First-principles data

Gd4NiAs (P4/mcc) by PBE+U => mean atomic volume 25.9 A^3/atom
alpha-quartz SiO2 (P3221, trigonal), biaxially strained by +2% in the (0001) plane, cell otherwise fixed by PET-OMAD-S+D3(BJ) (machine-learned potential) (remark: without LO-TO splitting) => ω_max(Γ) 1123 1/cm; vs experimental value: unstrained SiO2 (P3221): highest zone-centre phonon 1157 cm⁻¹ (1.5 K, infrared reflectivity fit)
MoSiC2 (P3m1) by PBE => formation enthalpy 0.19 eV/atom
Pt3SSe5 (P3m1, trigonal), under uniaxial strain of -0.5% in the [11-20] direction by rev-vdW-DF2 => mean atomic volume 20.9 A^3/atom
ScBiO3 (R32, rhombohedral) by LDA => theoretical bandgap 2.14 eV
PbO, 2D sheet, +1.5% in-plane uniaxial strain perpendicular to the shortest lattice vector by LDA => theoretical smallest direct gap 2.711 eV
Sc2GaN3 (I4/mmm, tetragonal), fixed Sc2InN3 cell by PBEsol => average nearest-neighbor distance ⟨dNN⟩ 2.226 Å, Ga-site bond length averaged over the 6 nearest neighbours 2.255 Å
W3Re (Immm, orthorhombic), under uniaxial strain of +0.8% in the [010] direction by SCAN => density of states N(E) averaged over approximately EF ± 0.2 eV 0.586 states/eV per atom, average Fermi velocity 6.695 10⁵ m/s
C40 TaSi2 (P6222) by r2SCAN => transverse acoustic velocity vT in polycrystalline form 4.151 km s⁻¹, Debye temperature from elastic constants 559.8 K; vs experimental value: Debye temperature 465 K (calorimetric, low-temperature specific heat)
CuAu-ordered AlGaN2 by LDA => theoretical smallest direct gap 2.650 eV
CuSnF6 (R-3, rhombohedral) by PBE+U+D3(BJ) => magnetic moment 0.12 μB/atom
W7Nb (C2/m) by PBE => density of states N(E) averaged over approximately EF ± 0.2 eV 0.411 states/eV per atom